HgMg₂SeTe₂ (space group P3m1, no. 156), biaxially strained by +2.4% in the (0001) plane by GW (G₀W₀@PBE) → theoretical Eg (direct) 0.823 eV
NaLiNb₂O₆ (space group R3, no. 146), biaxially strained by +2.4% in the (0001) plane by mBJ (remark: doubtful: the k-points may have missed a band edge, or a crossing of bands) → CBM effective mass 1.43 m_e
PbSiC₂ (space group P4̄m2, no. 115) by GW (G₀W₀@PBE) → theoretical Eg (direct) 1.777 eV
InGaAs₂ (space group P3m1, no. 156) by PET-OMat-S (machine-learned potential) → wavenumber of the lowest-lying optical phonon at the Brillouin zone centre (negative if imaginary) 43.52 cm⁻¹
Mg₄GeSiO₈ (space group F4̄3m, no. 216), using the Mg₄PbSiO₈ cell parameters by DFT-PBEsol → ε(0) 10.5
IrCo (space group R3̄m, no. 166), biaxially strained by -2.25% in the (0001) plane by DFT-PBE (remark: not the ground state) → lattice strain perpendicular to the (0001) planes 1.112 %
In₃GaSe₄ (space group Cmmm, no. 65) by DFT-PBEsol → cell volume per atom 23.5 Å³ per atom
Ni₃Sn₂Bi₂ (space group C2/m, no. 12), biaxially strained by +0.75% in the (001) plane by DFT (LDA) → cell volume per atom 18.5 Å³ per atom
nevskite (BiSe), biaxially strained by +0.5% in the (0001) plane by PBE+D3(BJ) → cell volume per atom 29.2 Å³ per atom [observed: unstrained BiSe (Fm-3m): volume = 26.87 Å³/atom (diffraction)]
ThFe₂ (space group Fd3̄m, no. 227), pressurized to 3 GPa by r²SCAN+rVV10 → mean density of states in a window of roughly ±0.2 eV centred on EF 1.086 states/eV per atom, spin polarization near the Fermi level -38.94 %, maximum site-projected spin moment 2.413 Bohr magnetons
NaMnH₃ (space group Pm3̄m, no. 221), biaxially strained by +1.5% in the (111) plane by DFT-PBEsol (remark: not the ground state) → maximum site-projected spin moment 3.792 Bohr magnetons, strain energy per atom 1.327 meV/atom, ⟨σ∥⟩ (tension positive) 1.559 GPa
Ga₃AlN₄ (space group Amm2, no. 38), uniaxial strain ε = +2% along [010] by DFT-PBEsol → ε(0) 10.1
Ga₅AlN₆ (space group P3m1, no. 156) by GFN1-xTB (tight binding) → cell volume per atom 12.9 Å³ per atom
MgSnP₂ (space group P3m1, no. 156) by revPBE → cell volume per atom 26.7 Å³ per atom
InS, sheet by DFT-HSE06 → theoretical Eg (direct) 3.024 eV
Pb₂NbSnO₆ (space group I4/m, no. 87) by TPSS (remark: doubtful: it includes the strain energy of another functional's geometry) → heat of formation -1.70 eV/atom
GeO2 (space group Pa-3) by DFT-PBE → energy difference ΔE vs. the rutile-type polymorph 220.7 meV/atom
Cs₂LiSbI₆ (space group Fm3̄m, no. 225), pressurized to 6 GPa by DFT-r2SCAN (remark: without LO-TO splitting) → maximum zone-center phonon frequency (no LO-TO splitting) 312 cm⁻¹
Mg₂SnGeO₆ (space group R3, no. 146), +1.5% shear deformation between [0001] and [112̄0] by RPBE → theoretical band gap 3.01 eV
Na₂O (space group Pn3̄m, no. 224) by SevenNet-0 (machine-learned potential) → single-crystal elastic constant C11 13.27 GPa, single-crystal elastic constant C12 33.33 GPa, single-crystal elastic constant C44 9.23 GPa
hexagonal-diamond Ge (space group P63/mmc) by GFN1-xTB (tight binding) → cell volume per atom 24.3 Å³ per atom [observed: Ge (Fd-3m): volume = 22.63 Å³/atom (diffraction)]
LaLuSi₂O₇ (space group C2, no. 5), +2.25% shear deformation between [100] and [010] by DFT-PBE → CBM effective mass 0.55 m_e
InGaSe₂, 2D sheet, isotropic in-plane strain of +0.75% by PET-MAD-S 1.6+D3(BJ) (machine-learned potential) → wavenumber of the lowest-lying optical phonon at the Brillouin zone centre (negative if imaginary) 43.00 cm⁻¹
tetragonal BaTiO₃ (space group P4mm, no. 99) by DFT (LDA) → relative permittivity εr (electronic contribution, averaged over directions) 5.895, static refractive index n(0) averaged over directions 2.428, signed birefringence (nε − nω) -0.222 [observed: electronic permittivity = 5.76 (approximate, square of visible refractive index 2.4), refractive index = 2.4 (average index), size of the birefringence = 0.07 (single crystal)]
LiPdAl₂ (space group Fm3̄m, no. 225) by DFT-PBEsol → density ρ 5.026 g cm⁻³, average nearest-neighbor distance 2.618 angstrom, lattice parameter a 6.047 angstrom, avg. NN distance at the Pd site (8 neighbors) 2.618 angstrom [observed: a = 6.046 Å (diffraction)]
HfZrIrP (space group Pm, no. 6) by DFT-PBE → density ρ 11.34 g cm⁻³, average nearest-neighbor distance 2.603 angstrom, lattice parameter a 5.319 angstrom, unit-cell edge length b 3.794 angstrom, c 7.590 angstrom, conventional-cell β 109.6 degrees
TaVO₅ (space group Cmmm, no. 65), pressurized to 6 GPa by DFT-r2SCAN → d_max from O to its first coordination shell 1.907 angstrom, volume change -4.002 %
Si₅C₃Ge₂ (space group P3m1, no. 156) by RPBE → mean density of states in a window of roughly ±0.2 eV centred on EF 0.212 states/eV per atom
BaPbSn2O6 (space group P4/mmm), +2.4% shear strain between [110] and [001] by DFT-PBEsol → average nearest-neighbor distance 2.208 angstrom, minimum first-shell distance around Pb 2.847 angstrom, d_max from Pb to its first coordination shell 2.914 angstrom
Mg₃CdZn₄O₈ (space group Pm, no. 6), uniaxial strain ε = +2% along [001] by DFT-PBEsol → lattice parameter a 5.605 angstrom, unit-cell edge length b 3.265 angstrom, c 11.09 angstrom, density ρ 4.793 g cm⁻³, average nearest-neighbor distance 1.986 angstrom, minimum first-shell distance around Mg 1.966 angstrom
α-quartz SiO₂, biaxially strained by +1.2% in the (101̄0) plane by DFT-PBE → cell volume per atom 13.7 Å³ per atom [observed: unstrained SiO2 (P3221): volume = 12.58 Å³/atom (298 K, diffraction)]
TaNbMo₂As₄ (space group Pm, no. 6), biaxially strained by -1.2% in the (001) plane by DFT-PBEsol → theoretical band gap 0.00 eV